Task: estimate the r2SCAN result for Mg2Hg4S3Se3 in P3m1.
Answer: density 6.130 g/cm³, average distance from each atom to its closest neighbor 2.558 Å, cell parameter a 4.231 Å, lattice parameter c 20.69 Å and ⟨d⟩ from the Hg site to its 4 NNs 2.605 Å

Task: estimate the r²SCAN+D4 result for LuBa2Cu3O6 in P4/mmm (+2% biaxial strain in the (110) plane).
Answer: volume 14.8 Å3/atom
When unstrained LuBa2Cu3O6 (P4/mmm) is measured, the volume is 14.55 Å³/atom (diffraction).

Q: What does r2SCAN give for InCuSnBi in P3m1?
A: The volume is 25.1 Å3/atom.

Q: What does r2SCAN give for cubic perovskite KCdF₃?
A: The volume is 17.0 Å3/atom.
When KCdF3 (Pnma) is measured, the volume is 16.13 Å³/atom (diffraction).